r²SCAN run on BiSb(BO3)2 (space group P1) finished: magnetization M = 0.00 Bohr magnetons per atom
r²SCAN run on CsTmZnTe3 (space group Cmcm) (remark: 4f moments left out) finished: magnetization M = 0.00 Bohr magnetons per atom
r²SCAN run on tetragonal NaBa2VO6 (space group I4/mcm) finished: magnetization M = 0.00 Bohr magnetons per atom
r²SCAN+U run on monoclinic VMnLiO5 (space group C2) finished: magnetization M = 0.00 Bohr magnetons per atom
r²SCAN run on orthorhombic lithium aluminum selenide (LiAlSe2) (space group Pna2_1) finished: magnetization M = 0.00 Bohr magnetons per atom
HSE06 run on TiV(BO3)2 (space group R-3) finished: magnetization M = 0.00 Bohr magnetons per atom
PBE run on Ba2AsI (space group R-3m) finished: magnetization M = 0.00 Bohr magnetons per atom
PBE run on hexagonal AuLaTe (space group P6_3/mmc) finished: magnetization M = 0.00 Bohr magnetons per atom
r²SCAN run on rhombohedral OsLa2LiO6 (space group R-3) finished: magnetization M = 0.00 Bohr magnetons per atom
r²SCAN run on RbV(AsO4)2 (space group C2/m) finished: magnetization M = 0.00 Bohr magnetons per atom
r²SCAN run on Ca2ThMn4Ge4 (space group I4/mmm) finished: magnetization M = 0.00 Bohr magnetons per atom
r²SCAN run on Lu3RhAg2Sn3 (space group P-62m) finished: magnetization M = 0.00 Bohr magnetons per atom
r²SCAN run on cubic Al2LaCa (space group Fm-3m) finished: magnetization M = 0.00 Bohr magnetons per atom
PBE run on tetragonal potassium triiodide (KI3) (space group I-4m2) finished: magnetization M = 0.00 Bohr magnetons per atom
r²SCAN run on tetragonal VRh2Ge (space group I4/mmm) finished: magnetization M = 0.35 Bohr magnetons per atom
PBE run on orthorhombic NiCo5Ce3 (space group Imma) finished: magnetization M = 0.00 Bohr magnetons per atom
r²SCAN run on Na3AlF6 (space group P21/c) finished: magnetization M = 0.00 Bohr magnetons per atom
r²SCAN+rVV10 run on spinel silver(I) tungstate finished: magnetization M = 0.00 Bohr magnetons per atom
r²SCAN+rVV10 run on rhombohedral Zn2Lu3P3S2 (space group R3m) finished: magnetization M = 0.00 Bohr magnetons per atom
r²SCAN run on Na5AuO3 (space group Cccm) finished: magnetization M = 0.00 Bohr magnetons per atom
r²SCAN run on tetragonal In2Ra3O5Cl2 (space group I4/mmm) finished: magnetization M = 0.00 Bohr magnetons per atom
r²SCAN run on Sr2Lu6O11 (space group Pm) finished: magnetization M = 0.00 Bohr magnetons per atom
PBEsol run on tetragonal Ti6Sb2H (space group P-4m2) finished: magnetization M = 0.00 Bohr magnetons per atom
r²SCAN run on hexagonal GaFe3Lu2 (space group P6_3/mmc) finished: magnetization M = 0.00 Bohr magnetons per atom
r²SCAN+rVV10 run on UAsS (space group P4/nmm) (remark: the magnetic order is undecided) finished: magnetization M = 0.89 Bohr magnetons per atom [measured: saturation moment per atom = 0.39 μB (4.2 K, spontaneous moment from easy-axis magnetisation)]
PBE run on rhombohedral terbium aluminum borate (TbAl3(BO3)4) (space group R32) (remark: 4f moments left out) finished: magnetization M = 0.00 Bohr magnetons per atom
PBE run on tetragonal TaHfNiO6 (space group P4_2nm) finished: magnetization M = 0.11 Bohr magnetons per atom
r²SCAN+D3 run on tetragonal La3SbO4Cl4 (space group P4mm) finished: magnetization M = 0.00 Bohr magnetons per atom
r²SCAN run on orthorhombic GaInSrO4 (space group Pnma) finished: magnetization M = 0.00 Bohr magnetons per atom
r²SCAN run on trigonal CsReP2O8 (space group P-3) finished: magnetization M = 0.00 Bohr magnetons per atom
r²SCAN run on Fe7Co8Sb (space group Pm-3m) finished: magnetization M = 2.22 Bohr magnetons per atom
PBEsol run on Zr8H9 (space group R32) finished: magnetization M = 0.00 Bohr magnetons per atom